Simulation summary

| compound | symmetry | theory | B_0 [GPa] | experimental value |
|---|---|---|---|---|
| PdH | Fm-3m | revPBE+D3 | 200 | bulk modulus 147 GPa (X-ray diffraction to 100 GPa) |